Computed values

r2SCAN predicts that VZrTi2Ge2 (#115) ((001)-plane biaxial strain: -1.5%, cell clamped out of plane) (remark: without LO-TO splitting) has a highest zone-center phonon of 340 cm-1.

SevenNet-l3i5 (machine-learned potential) predicts that Nb2B (#160) (fixed Zr2B cell) (remark: without LO-TO splitting) has a highest zone-center phonon of 449 cm-1.

HSE06 predicts that Sr2CaRuO6 (I4/m) (remark: without LO-TO splitting) has a highest zone-center phonon of 780 cm-1.

r2SCAN predicts that MoSrF6 (#87) (uniaxial ε_[110] = +2%, ε⊥ = 0) (remark: doubtful: the run may have ended in a false, metastable or unconverged electronic or spin state; without LO-TO splitting) has a highest zone-center phonon of 630 cm-1.

PET-OMAD-S (machine-learned potential) predicts that AuPt (#166) (remark: without LO-TO splitting) has a highest zone-center phonon of 170 cm-1.

r2SCAN gives GaCdSbTe (#160) (remark: without LO-TO splitting) a highest zone-center phonon of 206 cm-1.

HSE06 predicts that RuV5 (#65) (remark: without LO-TO splitting) has a highest zone-center phonon of 318 cm-1.

r2SCAN predicts that AgNi3Co2 (#123) (-1.5% (001) biaxial strain) (remark: without LO-TO splitting) has a highest zone-center phonon of 274 cm-1.

PBEsol predicts that wurtzite ZnS (P63mc) (remark: without LO-TO splitting) has a highest zone-center phonon of 337 cm-1. In the lab, ZnS (F-43m) shows a highest zone-centre phonon of 278 cm⁻¹ (at 16 K, by Raman scattering).

PBEsol predicts that MoV2TiO6 (#146) (remark: without LO-TO splitting) has a highest zone-center phonon of 628 cm-1.

PBEsol predicts that yttrium sulfide (#148) (fixed Sc2S3 cell) (remark: without LO-TO splitting) has a highest zone-center phonon of 411 cm-1.

r2SCAN predicts that MoSiGe (#153) (remark: without LO-TO splitting) has a highest zone-center phonon of 356 cm-1.

PBEsol predicts that CdPdPt (#12) (fixed PtPdIn cell) (remark: without LO-TO splitting) has a highest zone-center phonon of 187 cm-1.

rVV10 gives PdPtSe4 (#12) (+0.75% (100) biaxial strain) (remark: without LO-TO splitting) a highest zone-center phonon of 208 cm-1.

HISS gives AlScYAg (#216) (remark: without LO-TO splitting) a highest zone-center phonon of 257 cm-1.

SevenNet-l3i5+D3(BJ) (machine-learned potential) predicts that VSrF6 (#166) ((11-20)-plane biaxial strain: +2%, cell clamped out of plane) (remark: without LO-TO splitting) has a highest zone-center phonon of 565 cm-1.

PET-OMat-S (machine-learned potential) gives ferroelectric sodium nitrite (remark: without LO-TO splitting) a highest zone-center phonon of 1307 cm-1. Experiment gives NaNO2 (Imm2) a highest zone-centre phonon of 1327 cm⁻¹ (powder, Raman).

vdW-DF3-opt1 predicts that Mg2C (Fm-3m) (-1.5% biaxial strain in the (001) plane) (remark: without LO-TO splitting) has a highest zone-center phonon of 431 cm-1.

EAM (force field) gives MoW2Ta2 (#107) (+1% axial strain in the [100] direction) (remark: without LO-TO splitting) a highest zone-center phonon of 202 cm-1.

r2SCAN predicts that InBa5 (#123) (+1.2% (100) biaxial strain) (remark: without LO-TO splitting) has a highest zone-center phonon of 82 cm-1.

r2SCAN gives Mo2TiSiC4 (#156) (remark: without LO-TO splitting) a highest zone-center phonon of 763 cm-1.

r2SCAN predicts that Ga2Se2Te (I41md) (+4.5% biaxial strain in the (100) plane) (remark: without LO-TO splitting) has a highest zone-center phonon of 277 cm-1.

r2SCAN gives H4SnNCl3 (#146) (remark: without LO-TO splitting) a highest zone-center phonon of 3436 cm-1.

PBEsol predicts that Al2S2Se (#44) (remark: without LO-TO splitting) has a highest zone-center phonon of 436 cm-1.

HSE06 gives AuPdTi2La (#107) (fixed LaTi2PdRh cell) (remark: without LO-TO splitting) a highest zone-center phonon of 271 cm-1.

vdW-DF2 gives ZnLu2Mg (#123) (fixed MgLa2Zn cell) (remark: without LO-TO splitting) a highest zone-center phonon of 136 cm-1.

PBEsol predicts that ZnCuMg4 (#97) (remark: without LO-TO splitting) has a highest zone-center phonon of 264 cm-1.

HSE06 gives GeSiCSn (#9) (at 5 gigapascals) (remark: without LO-TO splitting) a highest zone-center phonon of 796 cm-1.

HISS gives Sc2GeTe (#194) (remark: without LO-TO splitting) a highest zone-center phonon of 285 cm-1.

SevenNet-0+D3(BJ) (machine-learned potential) predicts that Pb2CaMoO6 (C2/m) (on the lattice of Ba2CaMoO6) (remark: without LO-TO splitting) has a highest zone-center phonon of 688 cm-1.

PBEsol gives PtTe2 (Fd-3m) (remark: without LO-TO splitting) a highest zone-center phonon of 179 cm-1.

HSE06 predicts that SnPd2Ca2 (#71) (remark: without LO-TO splitting) has a highest zone-center phonon of 194 cm-1.